Calculated properties

Calculations on L12 Fe3Ga [No. 221] (ferromagnetic (111) planes stacked antiferromagnetically) with DFT (PBEsol) yield a mass per unit volume of 8.578 g/cm^3 and an average nearest-neighbour interatomic distance of 2.488 angstrom.

With GLLB-SC, we obtain for TiO2 [No. 137] (constrained to the HfO2 lattice) a hole effective mass (harmonic mean over directions) of 1.271 m0. Experiment gives unstrained TiO2 (anatase, I41/amd) a hole mass of 0.8 m_e.

With DFT (LDA), we obtain for ThO2 [No. 136] a V/N of 16.7 Å3/atom. Measurements on ThO2 (Fm-3m) find a volume of 14.57 Å³/atom (diffraction).

With DFT (PBEsol), we obtain for CdGeSTe [R3m] a theoretical band gap of 0.00 eV.

With DFT (PBE), we obtain for Sn5SeTe4 [No. 139] (remark: without LO-TO splitting) a highest phonon wavenumber at q = 0 (without LO–TO splitting) of 125 1/cm.

With DFT (LDA), we obtain for Ga4Al3As7 [No. 8] ((100) biaxial strain, ε = -2.4%) an average electron effective mass of 0.33 m0.

With TPSS, we obtain for HfTi5N6 [No. 12] (+1.6% strain applied along the [100] axis) a density of states within about 0.4 eV of the Fermi energy of 0.400 states/eV per atom.

Calculations on TaPtS2Se2 [No. 164] (+1% (0001) biaxial strain, out-of-plane dimension fixed) with PBE+D3(BJ) yield an average nearest-neighbour interatomic distance of 2.500 angstrom, a minimum first-shell distance around Pt of 2.388 angstrom and a distance from Pt to its farthest first-shell neighbor of 2.388 angstrom.

Calculations on Ta [No. 229] with DFT (r2SCAN) yield a density of states within about 0.2 eV of the Fermi energy of 1.255 states/eV per atom and a mean Fermi speed of 6.179 10⁵ m/s.

Calculations on LiInO2 [No. 194] with DFT (PBEsol) yield an average electron effective mass of 0.32 m0.

Calculations on Mg3Cd4SeTe6 [Cm] (-1% biaxial strain in the (001) plane) with DFT (PBEsol) yield a theoretical band gap of 1.20 eV.

Calculations on TiZrN2 [No. 123] with revPBE yield a density of states within about 0.2 eV of the Fermi energy of 0.427 states/eV per atom and a mean Fermi speed of 7.182 10⁵ m/s.

Calculations on PbCl2 [Fm-3m] (+3% uniaxial strain along [110]) with DFT (PBE) yield an energy relative to the unstrained structure of 1.770 meV/atom and a uniaxial stress σ (positive in tension) of 0.693 GPa.

Calculations on Pb2SnTiO6 [P4mm] with DFT (r2SCAN) yield a theoretical band gap of 2.48 eV.

Calculations on SnSi3O8 [Cmmm] with HSE06@PBE yield a theoretical Eg^dir of 5.040 eV.

Calculations on MnFeNi6 [No. 225] with DFT (PBEsol) yield a formation energy per atom of -0.09 eV atom⁻¹.